Computed values

Compound	Symmetry	Case	Functional	Remark	Result	lab value
UPd₂Si₂	I4/mmm, #139	-	hybrid DFT (HSE06)	doubtful: it includes the strain energy of another functional's geometry	enthalpy of formation -0.9 eV atom⁻¹	-
Ba2Pd3As3	Immm	-	hybrid DFT (HSE06)	-	cell volume per atom 23 A^3/atom	-
RuCoNi₂Si₈	R3̄m, #166	at 12 gigapascals	DFT (r2SCAN)	-	density of states within about 0.4 eV of the Fermi energy 0.224 states/eV per atom	-
MnFe₃Co₃Pt	P4mm, #99	-2% (001) biaxial strain	hybrid DFT (HSE06)	not the ground state; doubtful	total energy per atom referenced to zero strain 11.83 meV atom⁻¹; ⟨σ_∥⟩ (tension positive) -7.213 GPa	-
Zn₃P₂O₈	P1̄, #2	uniaxially strained by -2.25% along [010], zero transverse strain	hybrid DFT (HSE06)	-	average distance from each atom to its closest neighbor 1.630 Å; shortest P–neighbor distance in the first coordination shell 1.519 Å; longest P bond length in the first coordination shell 1.547 Å	-
W₂B₃	Cmcm, #63	keeping the Cr₂B₃ lattice	DFT-PBEsol	-	θ_D^el 746.9 K	-
La₂Pd₂Au₃	C2/m, #12	-	DFT-PBEsol	-	enthalpy of formation -0.8 eV atom⁻¹	-
MnGaGe	P4/nmm, #129	-	PBEsol+DMFT	-	calculated electronic band gap 0.0 eV	-
ordered Hf₀.₂₅Zr₀.₅Ti₀.₂₅O₂	C222, #21	-3% (010) biaxial strain	DSH	-	calculated minimum direct band gap 6.330 eV	-
C₃H₂₀Cl₂N₂O₅Pt	P1̄, #2	at 1 gigapascals	r2SCAN+D3(BJ)	-	a 6.208 Å; lattice constant b 7.421 Å; unit-cell edge length c 12.90 Å; calculated density 2.581 g/cm^3; average distance from each atom to its closest neighbor 1.136 Å; shortest Pt–neighbor distance in the first coordination shell 1.996 Å	C3H20Cl2N2O5Pt (P-1): a = 6.197, b = 8.163, c = 12.978 Å (single crystal, 150 K, single-crystal X-ray diffraction, on the paper's own axes)
B₂PAs	P3m1, #156	-	DFT (LDA)	-	calculated minimum direct band gap 2.421 eV	-
B-Ta₂O₅	-	uniaxial strain ε = -1.5% along [100]	GW (G₀W₀@r2SCAN)	-	calculated minimum direct band gap 5.015 eV	unstrained Ta2O5 (Amm2): band gap 4.0 eV (powder, diffuse reflectance)
Ni₂CuSn	P4/mmm, #123	-	OFR2	-	calculated electronic band gap 0.0 eV	-
WCoNi₂Al₄	P4/mmm, #123	-	DFT (r2SCAN)	-	cell volume per atom 13 A^3/atom	-
OsO₂F₄	P6₁, #169	+0.5% (0001) biaxial strain	PET-OMAD-S+D3(BJ) (machine-learned potential)	-	cell volume per atom 14 A^3/atom	-
Ag₂PdSn	P2₁/m, #11	+3% shear deformation between [010] and [100]	DFT (r2SCAN)	-	average distance from each atom to its closest neighbor 2.805 Å; shortest Pd–neighbor distance in the first coordination shell 2.758 Å; longest Pd bond length in the first coordination shell 3.069 Å	-
Hf₃VS₄Se₄	P3̄m1, #164	-	rev-vdW-DF2	-	density of states within about 0.4 eV of the Fermi energy 0.300 states/eV per atom; spin polarisation in the vicinity of the Fermi level 49.91 %; maximum local spin moment 1.191 Bohr magnetons	-
NiFe₃O₆	Cmmm, #65	uniaxial strain ε = -3% along [001]	DFT-PBEsol	-	density of states within about 0.2 eV of the Fermi energy 0.721 states/eV per atom; spin polarisation in the vicinity of the Fermi level -8.70 %; maximum local spin moment 2.081 Bohr magnetons	-
LaPtAsO	P4/nmm, #129	-	DFT (r2SCAN)	-	cell volume per atom 19 A^3/atom	-
Hf₄Pt₃Au	Pm, #6	-	rMS-RPBEl	-	calculated electronic band gap 0.0 eV	-
AgCo₂AlTe₄	I4̄2m, #121	-	DFT-PBEsol	not the ground state; doubtful; without LO-TO splitting	ω_max(Γ) 299 1/cm	-
LaPtSnSi	Cmcm, #63	-	PET-OMat-S (machine-learned potential)	-	cell volume per atom 23 A^3/atom	-
CaZrN2	I41/amd	-	HSEsol	-	calculated electronic band gap 0.8 eV	-
Cu₂TiSe₂Te	Imm2, #44	-1.5% (001) biaxial strain	DFT (r2SCAN)	-	hole effective mass (harmonic mean over directions) 0.534 mₑ; total energy per atom referenced to zero strain 2.127 meV atom⁻¹; ⟨σ_∥⟩ (tension positive) -0.929 GPa	-
FePd₇	I4/mmm, #139	-	EAM (force field)	-	cell volume per atom 14 A^3/atom	-
Mo₂Ag₂CoAl₃	P4mm, #99	-	EAM (force field)	-	stiffness matrix element C44 47.30 GPa; ν_H 0.345	-
Ni3Ag6Sn2Bi	P3m1	-	PET-OMat-S (machine-learned potential)	-	enthalpy of formation 0.1 eV atom⁻¹	-
Co2NiAg3	P3m1	+2% biaxial strain in the (0001) plane, other dimensions held	DFT-PBEsol	doubtful	total energy per atom referenced to zero strain 12.26 meV atom⁻¹	-
rhombohedral Ba₂BiTaO₆	-	-	AM05	doubtful: it includes the strain energy of another functional's geometry	relative energy vs. the Fm3̄m polymorph -17.24 meV atom⁻¹	-
SiBr₃	R3̄, #148	keeping the SiI₃ lattice	vdW-DF2	-	hole effective mass (harmonic mean over directions) 2.836 mₑ; Voigt–Reuss–Hill shear modulus 1.38 GPa; Young's modulus (Voigt–Reuss–Hill average) 2.52 GPa; stiffness matrix element C11 2.01 GPa; stiffness matrix element C12 -0.94 GPa	-
Cr2B	I4/mcm	+2% biaxial strain in the (001) plane	hybrid DFT (HSE06)	-	density of states within about 0.2 eV of the Fermi energy 0.376 states/eV per atom; total energy per atom referenced to zero strain 13.15 meV atom⁻¹; ⟨σ_∥⟩ (tension positive) 11.14 GPa	-
Ga2SbPAs2	P3m1	-	DFT (r2SCAN)	-	enthalpy of formation -0.2 eV atom⁻¹	-